DFT results

[HSE06] hexagonal Ni1 Si1 V1 (P63/mmc, #194): mean atomic volume = 11.7 Å³/atom
[PET-OMAD-S (machine-learned potential)] tetragonal Al1 Ga2 In2 Sb5 (I-4m2, #119): incompressibility = 44 GPa
[BLYP] trigonal Ga2 Ir2 Mg1 Y1 (P-3m1, #164) (remark: doubtful: it includes the strain energy of another functional's geometry): formation energy from the elements = -0.66 eV per atom
[MACE-MPA-0 (machine-learned potential)] tetragonal Cs1 Li1 Te1 (P4/nmm, #129): incompressibility = 16 GPa
[PET-OMat-S (machine-learned potential)] orthorhombic Cs1 I1 O3 (Pmn21, #31): mean atomic volume = 21.9 Å³/atom [lab value: Cs1 I1 O3 (R3m): volume 20.37 Å³/atom (296 K, diffraction)]
[mBEEF] rhombohedral Ag5 Sn1 (R32, #155): computed band-gap energy = 0.00 eV
[HSE06] cubic Cs2 I6 Li1 Y1 (Fm-3m, #225): mean atomic volume = 43.6 Å³/atom
[r2SCAN] cubic Ge1 Li1 Rh1 Ti1 (F-43m, #216): average electron effective mass = 0.79 mₑ
[HSE06] tetragonal Al3 Cu1 Ni1 Pt1 (P4mm, #99): incompressibility = 160 GPa
[MACE-MPA-0 (machine-learned potential)] LaPdGe2Si (I4mm), +1% biaxial strain in the (100) plane: lowest zone-center optical phonon frequency (negative if imaginary) = 84.66 cm^-1
[PBEsol+DMFT] tetragonal Ru4 V3 Zr1 (P4/mmm, #123): computed band-gap energy = 0.00 eV
[HISS] tetragonal Cl4 N1 Re1 (I4, #79): computed Eg (direct) = 2.532 eV
[r2SCAN] rhombohedral Be1 Cd2 Te4 Zn1 (R3m, #160), +1% isotropic strain within the (0001) plane: lowest zone-center optical phonon frequency (negative if imaginary) = 27.14 cm^-1
[SOGGA] monoclinic Na4 Ni3 Pd3 (Cm, #8): mean atomic volume = 18.3 Å³/atom
[SevenNet-0 (machine-learned potential)] tetragonal Mo2 Nb1 Ta3 (P4/mmm, #123): C44 = 26.80 GPa, ν_VRH = 0.433, longitudinal wave velocity of the polycrystalline aggregate = 4.551 km s⁻¹, speed of sound (shear waves, polycrystal) = 1.561 km s⁻¹, Debye temperature from elastic constants = 203.9 K
[PBEsol] orthorhombic Hg2 Se1 Te2 Zn1 (Imm2, #44), uniaxially strained by -3.6% along [100]: E_strain = 5.979 meV/atom, uniaxial normal stress (compression negative) = -1.768 GPa
[r2SCAN] SrY2P (R-3m): formation energy from the elements = -0.83 eV per atom
[PBEsol] orthorhombic C3 Pb3 Si2 (Fmm2, #42): formation energy from the elements = 0.79 eV per atom
[WC] TbSF (P4/nmm): computed band-gap energy = 0.00 eV
[PBEsol] orthorhombic Ag1 Ba4 Li3 P4 (Imm2, #44): lowest zone-center optical phonon frequency (negative if imaginary) = 63.98 cm^-1
[HSE06] tetragonal Ag2 Cu1 Mg1 (I4/mmm, #139): Debye temperature from elastic constants = 251.1 K
[vdW-DF2] trigonal S3 Se7 Ti1 Zr4 (P3m1, #156): computed Eg (direct) = 0.266 eV
[HSE06] ZrTiSi (P4/nmm) (remark: doubtful: it includes the strain energy of another functional's geometry): formation energy from the elements = -0.84 eV per atom
[LDA] hexagonal Pt5 W1 (P-62m, #189), pressurized to 6 GPa: electronic density of states near the Fermi level (within about 0.2 eV) = 1.034 states/eV per atom
[rVV10+SOC] monoclinic As1 H1 Sr1 (P21/m, #11): mean atomic volume = 22.5 Å³/atom
[PET-OMat-S (machine-learned potential)] Sr2NiAuP2 (P-6m2): incompressibility = 70 GPa
[HSE06] ZrZnAg (P4/nmm): incompressibility = 96 GPa
[HSE06] Ge3SeTe2 (P3m1), +2.4% biaxial strain in the (0001) plane, other dimensions held: lowest zone-center optical phonon frequency (negative if imaginary) = 46.33 cm^-1
[r2SCAN+rVV10] Pb2InO3F (P4/nmm): computed Eg (direct) = 2.527 eV
[PET-OMAD-S (machine-learned potential)] cubic In1 Pd3 (Pm-3m, #221): isotropic shear modulus μ (Hill approximation) = 42.73 GPa, VRH Young's modulus = 117.5 GPa, C11 = 183.4 GPa, C12 = 143.3 GPa, C44 = 70.48 GPa, ν_VRH = 0.375
[PBEsol] tetragonal As1 Ba1 F1 Zn1 (P4/nmm, #129): unit-cell parameter a = 4.196 Å, c-axis length = 9.399 Å, calculated density = 5.953 g/cm^3, mean NN distance = 2.589 Å [lab value: a = 4.235, c = 9.543 Å (powder XRD)]
[r2SCAN+D4] hexagonal Al1 Ga1 In1 N3 (P63mc, #186): computed Eg (direct) = 1.329 eV